Computed values

Measurements on unstrained SiC (4H polytype, P63mc) find a band gap of 3.26 eV. At the evGW0@r2SCAN level, SiC (Imm2) (+1.6% biaxial strain in the (100) plane) shows a calculated band-gap energy of 1.2 eV.
According to DFT-r2SCAN, Hg2MgSTe2 (P3m1, trigonal) has a formation enthalpy of -0.6 eV atom⁻¹.